Computed values

Q: What does revTPSS give for InAl3NPAs2 (space group Pmm2) (remark: doubtful: it includes the strain energy of another functional's geometry)?
A: The ΔE_f is -0.41 eV per atom.

Q: What does rev-vdW-DF2 give for ZrMoTiSe3Te3 (space group Cm)?
A: The mean atomic volume is 24.5 A^3/atom.

Task: estimate the optPBE-vdW result for Al3Ni7 (010) (space group C2/m) (7.3 Å slab).
Answer: calculated bandgap energy 0.00 eV

Task: estimate the r²SCAN+SOC result for Cd substituting for Al in MnAl12 (space group Im-3) (1 in 24).
Answer: substitutional energy 0.77 eV

Q: What does SevenNet-0 (machine-learned potential) give for a neutral magnesium antisite on the scandium site (Mg_Sc) (14-fold site) in Au2Sc3Mg (space group P4/mmm) (54-atom supercell, referenced to the pure elements)?
A: The formation energy E_f is 0.59 eV.

Task: estimate the PET-OMat-S+D3(BJ) (machine-learned potential) result for In4As3PS8Se8 (space group C2).
Answer: S-wave velocity of the polycrystalline material 1.551 km s⁻¹ and Debye temperature from elastic constants 173.5 K

Q: What does r²SCAN+SOC give for lanthanum incorporated on the yttrium sublattice (La_Y) in CuPt3Y2 (space group P6_3/mmc) (1/12 substitution) (remark: doubtful: it includes the strain energy of another functional's geometry)?
A: The substitutional energy is 0.40 eV.

Task: estimate the DFT (PBEsol) result for SnFe2PbO6 (space group Pmn2_1) (remark: not the ground state).
Answer: magnetic moment per atom 0.72 μB per atom

Q: What does r²SCAN+SOC give for PtZrSi2 (001) (space group Cmcm) (3.9 Å slab) (remark: doubtful: it includes the strain energy of another functional's geometry)?
A: The surface energy per unit area is 1.63 J/m2.

Task: estimate the r2SCAN meta-GGA result for a neutral platinum antisite on the molybdenum site (Pt_Mo) in PtMo2Ti3 (space group P4/mmm) (24 atoms/cell).
Answer: electronic DOS in a window of about ±0.4 eV centered on the Fermi energy 0.784 states/eV per atom

Task: estimate the PBE0 result for Nb2Cu3O8 (space group P-1) (remark: not the ground state).
Answer: calculated E_LUMO − E_HOMO 3.680 eV and maximum local spin moment 0.762 μB
Measurements on it find an ordered moment of 0.69 μB (triclinic, polar helicoidal magnetic phase, powder, for Cu, 1.6 K).

Task: estimate the r2SCAN meta-GGA result for manganese incorporated on the chromium sublattice (Mn_Cr) in Al2CuCr (space group P4/mmm) (1/8 substitution).
Answer: electronic DOS in a window of about ±0.4 eV centered on the Fermi energy 0.448 states/eV per atom, spin polarization near E_F 11.39 % and maximum local spin moment 3.179 μB

Task: estimate the r2SCAN meta-GGA result for silver incorporated on the calcium sublattice (Ag_Ca) in cubic perovskite rubidium calcium hydride (1/8 substitution).
Answer: calculated widest band gap in the vicinity of the Fermi level 1.693 eV and calculated E_LUMO − E_HOMO 0.000 eV

Q: What does r2SCAN meta-GGA give for CoFe2Nb3Ti6 (space group Cmmm) (remark: doubtful)?
A: The S-wave velocity of the polycrystalline material is 2.873 km s⁻¹ and the Debye temperature from elastic constants is 385.8 K.

Task: estimate the BLYP result for SnPbK2As2 (space group P3m1) (remark: without LO-TO splitting).
Answer: highest-frequency Γ mode without LO–TO splitting 184 cm^-1

Q: What does HSE06 hybrid DFT give for cadmium incorporated on the indium sublattice (Cd_In) in InCs2Cl5 (space group I4mm) (1/4 substitution)?
A: The calculated widest band gap in the vicinity of the Fermi level is 3.991 eV, the calculated E_LUMO − E_HOMO is 0.694 eV, the net μ_spin per cell is 1 μB and the maximum local spin moment is 0.186 μB.

Q: What does r2SCAN meta-GGA give for titanium incorporated on the lutetium sublattice (Ti_Lu) (site 3 of 4) in Lu4Sr3O9 (space group R3) (1/8 substitution)?
A: The net μ_spin per cell is 1 μB and the maximum local spin moment is 0.725 μB.

Q: What does HISS give for the (010) surface of Mg2CdS2Se (space group Cmc21) (3.6 Å film)?
A: The calculated minimum direct band gap is 4.395 eV.

Q: What does DFT-LDA give for SrFeN2 (space group P21/c)?
A: The electronic DOS in a window of about ±0.4 eV centered on the Fermi energy is 0.587 states/eV per atom.

Task: estimate the HSE12 result for the (10-10) surface of Sc3RhGa3Si2 (space group P-62m) (17.0 Å film).
Answer: electron work function 3.60 eV

Q: What does HSE06 hybrid DFT give for iron incorporated on the rhodium sublattice (Fe_Rh) in RhP3 (rhodium triphosphide) (space group Im-3) (1/8 substitution)?
A: The substitutional energy is 2.08 eV.

Q: What does BEEF-vdW give for tungsten incorporated on the niobium sublattice (W_Nb) in Mn2NbZr (space group Fm-3m) (1/8 substitution)?
A: The electronic DOS in a window of about ±0.4 eV centered on the Fermi energy is 0.843 states/eV per atom, the spin polarization near E_F is -19.25 % and the maximum local spin moment is 0.294 μB.

Task: estimate the HSEsol result for Ga2Zn2Au5 (100) (space group C2/m) (13.8 Å slab) (remark: doubtful: it includes the strain energy of another functional's geometry).
Answer: surface energy per unit area 0.90 J/m2

Q: What does vdW-DF-cx give for Y8As3Te4S (space group R-3m)?
A: The electronic DOS in a window of about ±0.4 eV centered on the Fermi energy is 0.385 states/eV per atom.